Calculated properties

At the r²SCAN level, LiAgCaPbBr6 in R3 shows a highest Γ-point phonon frequency of the simulation cell of 205.6 cm^-1 and an excess enthalpy over a mechanical mixture of R3 Li2CaPbBr6 and R3 Ag2CaPbBr6 of 2.358 meV atom⁻¹.

According to PET-MAD-S 1.6 (machine-learned potential), CaPt3P in P4mm has a formation energy per atom of -0.98 eV atom⁻¹.

At the r²SCAN level, CsGaSe2 in C2/c (remark: without LO-TO splitting) shows an ω_max(Γ) of 288 cm^-1.

According to PBEsol, AgGaS2 in Cc (remark: doubtful: it relaxed to a cell whose proportions differ from the given one's by over 8%; without LO-TO splitting) has an ω_max(Γ) of 351 cm^-1. Measurements on AgGaS2 (I-42d) find a highest zone-centre phonon of 368.3 cm⁻¹ (E(TO) mode).

According to r²SCAN, KRb2BP2 in I4/mmm has a lowest Γ-point phonon frequency excluding acoustic modes (imaginary reported as negative) of -47.74 cm^-1.

At the PET-OMAD-S (machine-learned potential) level, Be2ZnHgS4 in P-42m shows a V/N of 17.8 Å³ per atom.

According to WC, beta-PtO2 in Pnnm (-4.5% uniaxial strain along [001], other dimensions held) has a calculated band gap of 0.83 eV. As measured, PtO2 (P-3m1) has a band gap of 1.3 eV (film, optical).

According to SevenNet-0 (machine-learned potential), Ga7AlN5As3 in P3m1 (-4.5% (0001) biaxial strain) (remark: without LO-TO splitting) has an ω_max(Γ) of 466 cm^-1.

According to HSE06, Cu2Al in Cmmm (remark: doubtful: it relaxed to a cell whose proportions differ from the given one's by over 8%) has a calculated band gap of 0.00 eV.

According to SevenNet-l3i5 (machine-learned potential), LiScSTe in Cc has a V/N of 28.4 Å³ per atom.

According to HSE06+D3(BJ), Mo2W2Se7S in Cm (uniaxial strain ∥ [001]: -1%) has a calculated direct band gap of 1.577 eV.

According to PET-OMat-S (machine-learned potential), Zn4SeTe3 in R3m has a G_H of 21.25 GPa, a Young's modulus (Voigt–Reuss–Hill average) of 54.99 GPa, an elastic stiffness coefficient c11 of 78.18 GPa, an elastic stiffness coefficient c12 of 31.06 GPa, an elastic stiffness coefficient c13 of 23.71 GPa and an elastic stiffness coefficient c33 of 87.14 GPa.